Formula & Space group & System & Method & Remark & Result & experiment \\
\hline
CuAu2Zn3 & P4/mmm & - & PBEsol & without LO-TO splitting & highest zone-center phonon 190 cm-1 & - \\
magnesium vanadium selenide MgV$_2$Se$_4$ & C2/m, #12 & - & SevenNet-l3i5 (machine-learned potential) & without LO-TO splitting & highest zone-center phonon 299 cm-1 & - \\
Mg-Ag compound MgAg$_3$ & P6$_3$/mmc, #194 & - & r²SCAN & - & resistivity from phonons at 300 K (in the basal plane) 3.800 μΩ cm; resistivity from phonons at 300 K (along c) 2.901 μΩ cm; electron-phonon coupling constant λ 0.193; electrons' mean free path at 300 K 30.59 nm & - \\
Al$_5$P$_3$Sb$_2$ & R3m, #160 & - & r²SCAN & - & hole mass (harmonic mean over directions) 0.300 m_e & - \\
SO$_2$ & P4$_2$/mbc, #135 & - & CHGNet 0.3.0+D3(BJ) (machine-learned potential) & - & volume 14 Å³/atom & SO2 (Aea2): volume 18.45 Å³/atom (143 K, diffraction) \\
YScCu$_2$O$_2$Te$_2$ & P4mm, #99 & - & SevenNet-0+D3(BJ) (machine-learned potential) & - & elastic constant C44 21.26 GPa; Poisson's ratio (Hill average) 0.345; longitudinal speed of sound in a polycrystal 4.254 km/s; transverse speed of sound in a polycrystal 2.069 km/s; elastic Debye temperature 267.5 K & - \\
AgRhS2 & R-3m & - & PBEsol & doubtful & mean electronic relative permittivity 14.41; long-wavelength refractive index (mean over directions) 3.797 & - \\
InGaAl3P5 & Imm2 & +1% biaxial strain in the (001) plane, other dimensions held & r²SCAN & - & mean distance to the nearest neighbour 2.406 Å; shortest distance from P to its first shell of neighbours 2.386 Å; longest distance from P to its first shell of neighbours 2.537 Å & - \\